- rhombohedral MgLa₂VO₆ (space group R3̄), neutral O-site vacancy (v_{O}), 30-site supercell: DFT-r2SCAN mean outward displacement of first-shell atoms from the defect site 0.096 Å, maximum host-atom displacement 0.592 Å
- YMnGe, thin (001)-oriented layer, roughly 14 angstroms thick, using the ordered phase's crystallographic axes: DFT (LDA) magnetic moment 0.68 μB/atom
- Zr2Ta2Rh (space group I4/mmm), (110) surface, 7.0 Å film: vdW-DF-C09 vacuum work function 3.78 eV
- rhombohedral Bi₂Se₃ (0001) (space group R3̄c), slab thickness = 9.7 Å: DFT-r2SCAN γ_surf 0.30 J/m²
- triclinic ordered In₀.₇₅Ga₀.₂₅Se (space group P1̄), Cd incorporated on the In sublattice (Cd_{In}) (site 3 of 3), 1 out of 12: DFT (LDA) (remark: doubtful: it includes the strain energy of another functional's geometry) substitution energy 0.66 eV
- trigonal ordered W₀.₂₅Mo₀.₇₅S₁.₅Te₀.₅ (space group P3m1), Fe incorporated on the Mo sublattice (Fe_{Mo}) (site 3 of 3), with 16.7% iron: rVV10 (remark: doubtful: the moment doesn't fit the electron count, so bands are partly filled on this k-mesh) total spin moment m_s of the cell 1.388 μB, maximum site-projected spin moment 1.506 μB
- MgPb3S2SeTe (space group I4mm): DFT-r2SCAN hole effective mass m_h* harmonically averaged over directions 0.271 m₀
- tetragonal WN (space group I4₁md): r2SCAN+SOC atomic volume 10.2 A^3/atom; vs experimental value: WN (P-6m2): volume 10.23 Å³/atom (diffraction)
- rhombohedral NaAuBr₂ (space group R3̄m): DFT-PBEsol unit-cell edge length a 4.505 Å, lattice constant c 22.86 Å, D_calc 4.708 g cm⁻³, mean NN distance 2.543 Å, mean bond length at the Na site for 6-fold coordination 2.956 Å
- tetragonal NbPd (space group P4/mmm): DFT-r2SCAN atomic volume 16.1 A^3/atom
- tetragonal VCr₂ (001) (space group I4/mmm), slab thickness = 4.3 Å: DFT-PBEsol (remark: doubtful) γ_surf 3.92 J/m²
- monoclinic Ti₂CSn (space group C2/m): DFT-PBEsol incompressibility 141 GPa; vs experimental value: Ti2CSn (211 MAX phase, hexagonal, P63/mmc): bulk modulus 152 GPa (powder, 300 K, high-pressure synchrotron XRD in DAC)
- trigonal BaZrAs₂O₈ (space group P3̄): DD-r2SCANH calculated largest eigenvalue gap in the neighborhood of the Fermi level 7.852 eV, calculated ε(lowest unoccupied) − ε(highest occupied) 7.852 eV
- monoclinic AlBiSe (space group P2₁/m), two-dimensional structure, 1 ML: r2SCAN+D3(BJ) electron affinity (EA) 3.05 eV
- trigonal Ge₉Si₂C (space group P3m1), neutral Ge-site vacancy (V_{Ge}) (site 2 of 9), vs. pure elements, 48 atoms/cell: BEEF-vdW (remark: doubtful: it includes the strain energy of another functional's geometry) defect formation enthalpy ΔH_f 2.33 eV
- AsSeS (space group P1), neutral Se vacancy (site 2 of 2), 36-atom cell, from the pure elements: r2SCAN+D3(BJ) defect formation enthalpy ΔH_f 0.27 eV
- Y3AgIn5 (space group P31m), neutral Y vacancy, 27-atom cell, from the pure elements: vdW-DF (remark: doubtful: it includes the strain energy of another functional's geometry) defect formation enthalpy ΔH_f 1.79 eV
- Pb5S2SeTe2 (space group Imm2), (010) surface, 9.3 Å film: HSEsol electron affinity (EA) 3.62 eV
- rhombohedral Sc₂SbS (112̄0) (space group R3m), slab thickness = 5.6 Å: DFT (LDA) D(E) averaged from about 0.2 eV below to about 0.2 eV above E_F 0.676 states/eV per atom
- orthorhombic Au₂Ag₆Sb (010) (space group Immm), slab thickness = 8.7 Å: DFT-r2SCAN mean NN distance 2.831 Å, z_max − z_min of the slab's atomic positions 7.106 Å, minimum interatomic distance 2.792 Å
- tetragonal Au₂Cu₂SnBi (space group I4mm): DFT-HSE06 D(E) averaged from about 0.4 eV below to about 0.4 eV above E_F 0.293 states/eV per atom
- orthorhombic ordered ZnSn₀.₅Si₀.₅N₂ (110) (space group Pmn2₁), slab thickness = 8.4 Å: DFT-r2SCAN ionisation energy 4.82 eV
- hexagonal HNiOCl (112̄0) (space group P6₃mc), slab thickness = 5.0 Å: DFT-r2SCAN maximum site-projected spin moment 1.664 μB
- tetragonal Ni₂AuIn (space group P4/mmm), Cu incorporated on the Au sublattice (Cu_{Au}), 1 out of 8: DFT-HSE06 (remark: doubtful: the average over energy may be far from the value at the Fermi level itself, and can even change the other way) D(E) averaged from about 0.4 eV below to about 0.4 eV above E_F 0.252 states/eV per atom